Computed values

- Nb$_3$Al$_2$ (space group P4/mbm): HSE06 hybrid DFT computed band gap 0.00 eV
- WS$_2$, freestanding sheet, +0.5% biaxial strain in its plane: DFT (PBEsol) ionization energy 5.76 eV
- CdTa$_2$Mo (space group P4/mmm): r2SCAN meta-GGA (remark: doubtful) density of states within about 0.2 eV of the Fermi level 0.335 states/eV per atom, mean Fermi velocity 3.024 10⁵ m/s
- Pb$_2$Mg$_2$SeTe$_3$ (space group P$\bar{4}$m2): HSE06 hybrid DFT mean electron mass 0.73 m_e
- InGa$_6$As$_3$Sb$_4$ (space group R3m): r2SCAN meta-GGA energy of formation -0.26 eV/atom
- CClN (space group Pmmn), at 3 GPa: r2SCAN+D3(BJ) computed band gap 5.51 eV
- Pd$_3$P$_2$O$_8$ (space group P$\bar{1}$): MACE-MPA-0 (machine-learned potential) (remark: without LO-TO splitting) top optical phonon 1040 cm-1
- ScHf3C2Te2 (space group P-3m1), P-3m1 order with 17% unlike pairs: r2SCAN meta-GGA density of states within about 0.4 eV of the Fermi level 0.306 states/eV per atom, energy relative to the P3m1 order -0.005 meV/atom
- CaHfN$_2$ (space group Pmmn): DFT-LDA (remark: doubtful: it includes the strain energy of another functional's geometry) energy of formation -1.78 eV/atom
- MoP (space group P6$_3$/mmc): PET-OMat-S (machine-learned potential) volume 14.5 Å³/atom; vs measured: MoP (P-6m2): volume 14.35 Å³/atom (diffraction)
- MnCdAl$_2$ (space group I4/mmm): DFT (PBEsol) (remark: not the ground state; doubtful) spin polarisation near the Fermi level 17.23 %, magnetocrystalline anisotropy (positive for an easy axis) -0.039 meV/atom
- TaNbO5 (space group P4/nmm): HSE06 hybrid DFT computed smallest direct gap 4.197 eV
- Sr$_2$AgCuS$_2$F$_2$ (space group P$\bar{4}$m2): PET-MAD-S 1.6 (machine-learned potential) (remark: without LO-TO splitting) top optical phonon 320 cm-1
- Nb$_3$W$_6$Ta$_2$Mo (space group Immm), at 3 GPa: TASK computed band gap 0.00 eV
- Cu$_5$Ni$_4$ (space group I4/mmm): DFT (PBEsol) density 9.393 g/cm³, mean distance to the nearest neighbour 2.474 Å, lattice constant a 7.460 Å, lattice constant c 3.510 Å, mean distance from the Cu site to its 12 nearest neighbours 2.487 Å
- BeCN2 (space group I-42d): DFT (PBEsol) hole mass (harmonic mean over directions) 1.645 m_e